GGA-PBEsol predicts that thorium titanate [C2/c, no. 15] has a ΔE<sub>f</sub> of -3.40 eV per atom. In the lab, ThTi2O6 (C2/m) shows a formation enthalpy of -3097 kJ/mol (298 K, oxide melt drop solution calorimetry).
GGA-PBEsol predicts that InAgLi<sub>2</sub> [F-43m, no. 216] has a ΔE<sub>f</sub> of -0.31 eV per atom.
LAK predicts that VLi<sub>2</sub>Se<sub>2</sub> [P-4m2, no. 115] (↑↓↑↓ spin stacking of (001) planes) has a mean density of states in a window of roughly ±0.4 eV centred on E<sub>F</sub> of 0.253 states/eV per atom and a largest local magnetic moment (spin contribution) of 2.585 Bohr magnetons.
EAM (force field) gives Co3Pt2Pd3 [P4mm] a mean atomic volume of 13.3 Å³ per atom.
GGA-PBEsol predicts that CrLa<sub>2</sub>O<sub>4</sub> [I4/mmm, no. 139] has a calculated VBM–CBM gap of 0.00 eV.
HSE predicts that manganite (HMnO<sub>2</sub>) (at p = 4 GPa) has a total magnetic moment per atom of 0.00 Bohr magnetons per atom.
GGA-PBE predicts that K<sub>5</sub>PS<sub>4</sub>Cl<sub>2</sub> [Amm2, no. 38] (in the Ag<sub>5</sub>PS<sub>4</sub>Cl<sub>2</sub> lattice) has a direction-averaged hole mass m<sub>h</sub> (harmonic mean) of 1.343 m₀.
MACE-MPA-0 (machine-learned potential) gives Zr<sub>4</sub>Hf<sub>2</sub>C<sub>3</sub>N<sub>3</sub> [Cm, no. 8] a G<sub>Hill</sub> of 183.4 GPa, a Hill-averaged Young's modulus of 448.1 GPa, a polycrystalline Poisson's ratio ν (Hill average) of 0.221, a longitudinal wave velocity of the polycrystalline aggregate of 7.574 km s⁻¹, a polycrystalline shear wave velocity of 4.530 km s⁻¹ and a θ<sub>D</sub> from elastic constants of 645.1 K.
GGA-PBEsol predicts that ordered Hf<sub>0.25</sub>Zr<sub>0.75</sub>S<sub>2</sub> [Pmmm, no. 47] (remark: doubtful: it includes the strain energy of another functional's geometry) has a ΔE<sub>f</sub> of -1.34 eV per atom.
optB88-vdW predicts that HfSiC2 [P3m1] (remark: doubtful: it includes the strain energy of another functional's geometry) has a ΔE<sub>f</sub> of -0.19 eV per atom.
GGA-PBEsol predicts that Bi2O2Se [I4/mmm] has a calculated VBM–CBM gap of 0.44 eV.
r²SCAN predicts that GaAlN2 [P3m1] has a ΔE<sub>f</sub> of -1.14 eV per atom.
DFT-LDA gives AlNb<sub>2</sub>C MAX phase a mean density of states in a window of roughly ±0.2 eV centred on E<sub>F</sub> of 0.410 states/eV per atom.
optB88-vdW gives Rh2NiCu [Cm] (+1.5% uniaxial strain along [100], other dimensions held) a mean density of states in a window of roughly ±0.2 eV centred on E<sub>F</sub> of 1.453 states/eV per atom and a ⟨v<sub>F</sub>⟩ of 2.117 10⁵ m/s.
GGA-PBE gives AgYCs<sub>2</sub>F<sub>6</sub> [Fm-3m, no. 225] (remark: doubtful) a direction-averaged hole mass m<sub>h</sub> (harmonic mean) of 2.511 m₀.
GGA-PBEsol predicts that Fe<sub>2</sub>BiTiO<sub>6</sub> [R3, no. 146] (at p = 1.5 GPa) (remark: not the ground state) has a ΔV/V of -0.963 %.